First-principles data

cinnabar cadmium telluride, ruthenium at the cadmium position, 1 of 12 replaced
functional: DFT (r2SCAN)
net spin moment of the cell: 2 μB
largest spin moment on one atom: 1.549 μB

MoPd₂Au₂ (space group P-3m1, No. 164)
functional: DFT (r2SCAN)
density of states within about 0.2 eV of the Fermi level: 0.728 states/eV per atom

Hf5Si3 (space group P63/mcm), Fe substituting for Hf (15-fold site), 1 in 20
functional: MACE-MPA-0 (machine-learned potential)
substitution energy: 2.22 eV

Ga₂Al₂P₃Sb (space group C2, No. 5), neutral phosphorus-on-aluminum antisite defect, 32-atom host supercell
functional: TPSS
net spin moment of the cell: 0.000 μB
largest spin moment on one atom: 0.000 μB

V₂GaC MAX phase, yttrium at the vanadium position, Y doping level: 25%
functional: DFT (r2SCAN)
remark: doubtful: the average over energy may be far from the value at the Fermi level itself, and can even change the other way
density of states within about 0.4 eV of the Fermi level: 0.536 states/eV per atom

CaTlI₃ (space group P2₁/m, No. 11)
functional: SOGGA
calculated band gap: 2.97 eV

ordered W₀.₅Mo₀.₅S₂ (space group P-6m2, No. 187), neutral sulfur-on-tungsten antisite defect, 24-atom host supercell
functional: DFT (LDA)
calculated widest gap near the Fermi level: 0.205 eV
calculated gap between filled and empty levels: 0.144 eV
measured: undoped W0.5Mo0.5S2 (alloy, P63/mmc): band gap 1.4 eV (photoluminescence at ambient conditions)

Ni₃PtAg₅ (space group Imm2, No. 44)
functional: DFT (r2SCAN)
formation energy: 0.15 eV/atom

ScCo4Al3 (space group P4/mmm), neutral Sc vacancy, 32-atom cell
functional: PBEsol+DMFT
largest lasting moment of a d shell in the paramagnet: 0.106 μB
largest instantaneous moment of a d shell: 1.364 μB

LiBaP (space group P6₃/mmc, No. 194)
functional: DD-RSH-CAM
calculated widest gap near the Fermi level: 1.693 eV
calculated gap between filled and empty levels: 1.693 eV

Pd9CuSn2 (space group P4/mmm), Al substituting for Sn, 1 in 4
functional: DFT (r2SCAN)
density of states within about 0.4 eV of the Fermi level: 0.751 states/eV per atom

Ru₂IrCo (space group P-6m2, No. 187)
functional: HSEsol
density of states within about 0.2 eV of the Fermi level: 0.622 states/eV per atom
spin polarisation near the Fermi level: 0.61 %
largest spin moment on one atom: 2.203 μB

SrLa₂InN (space group P2/m, No. 10)
functional: DFT (r2SCAN)
lattice constant a: 5.136 Å
lattice constant b: 5.136 Å
lattice constant c: 5.252 Å

NdSBr (space group P2₁/c, No. 14)
functional: HSE12s
largest spin moment on one atom: 2.984 μB

Sr₅Ca (space group Pmmn, No. 59), zirconium at the calcium position, 1 of 4 replaced
functional: hybrid DFT (HSE06)
remark: doubtful
net spin moment of the cell: 4 μB

NiNb₂S₄Se₂, tellurium at the sulfur position (next to 3 Nb) in a sheet, 1 of 12 replaced
functional: BEEF-vdW
remark: doubtful
work function: 5.50 eV

Zr₄GeC₂S (space group P-6m2, No. 187), (11-20) slab, slab thickness = 6.7 Å
functional: hybrid DFT (HSE06)
calculated band gap: 0.00 eV

FrAuSe (space group Cmcm, No. 63), (100) slab, slab thickness = 14.6 Å
functional: hybrid DFT (HSE06)
surface energy: 0.13 J/m2

Ta2Fe7NiRh2 (space group Pm), far pair
functional: DFT (r2SCAN)
density of states within about 0.4 eV of the Fermi level: 0.789 states/eV per atom
spin polarisation near the Fermi level: -43.59 %
net spin moment of the cell: 35.48 μB
largest spin moment on one atom: 2.677 μB

AgAl₅ (space group P3m1, No. 156), copper at the silver position (site 2 of 2), 1 of 8 replaced
functional: hybrid DFT (HSE06)
density of states within about 0.4 eV of the Fermi level: 0.325 states/eV per atom

YNi₂Ga (space group R-3m, No. 166)
functional: rev-vdW-DF2
density of states within about 0.2 eV of the Fermi level: 0.612 states/eV per atom
mean Fermi velocity: 4.834 10⁵ m/s

K₂MgC₂O₆ (space group R-3m, No. 166), gallium at the magnesium position, 1 of 4 replaced
functional: r2SCAN+D4
net spin moment of the cell: 1 μB
largest spin moment on one atom: 0.356 μB

La₃BiS₂ (space group P-3m1, No. 164), (11-20) slab, slab thickness = 6.4 Å
functional: LDA (VWN)
remark: doubtful: it includes the strain energy of another functional's geometry
surface energy: 1.08 J/m2

LaZnNiGe₂ (space group I-4m2, No. 119), (100) slab, slab thickness = 8.3 Å
functional: r2SCAN+rVV10
density of states within about 0.2 eV of the Fermi level: 0.528 states/eV per atom

Au₅Cu₃Sn₈ (space group P-3m1, No. 164)
functional: WC
density of states within about 0.4 eV of the Fermi level: 0.355 states/eV per atom

Ag₂SeS₃Ta₂O₁₄ (space group Pm, No. 6)
functional: MACE-MPA-0+D3(BJ) (machine-learned potential)
volume: 14.4 Å³/atom

La2O3 (space group R-3c)
functional: DFT (LDA)
volume: 16.7 Å³/atom
measured: La2O3 (Ia-3): volume 18.62 Å³/atom (diffraction)

Ta₂Nb₆AsP₇ (space group Amm2, No. 38), neutral niobium vacancy (site 4 of 4), relative to the pure elements, supercell of 32 atoms
functional: N12
formation energy: 4.93 eV

yttrium fluoroselenide (YSeF) (space group P4/nmm, No. 129)
functional: DFT (r2SCAN)
calculated widest gap near the Fermi level: 1.474 eV
calculated gap between filled and empty levels: 1.474 eV

YLuF₆ (space group Fm-3m, No. 225), neutral fluorine vacancy, 32-atom host supercell
functional: DFT (PBEsol)
net spin moment of the cell: 1 μB
largest spin moment on one atom: 0.078 μB

Ca2NiCu (space group R3m), (11-20) surface, 6.1 Å film
functional: WC
work function: 2.68 eV

Pb₃CdSnTe₅ (space group Cm, No. 8), (010) slab, slab thickness = 9.0 Å
functional: vdW-DF2
electron affinity: 4.19 eV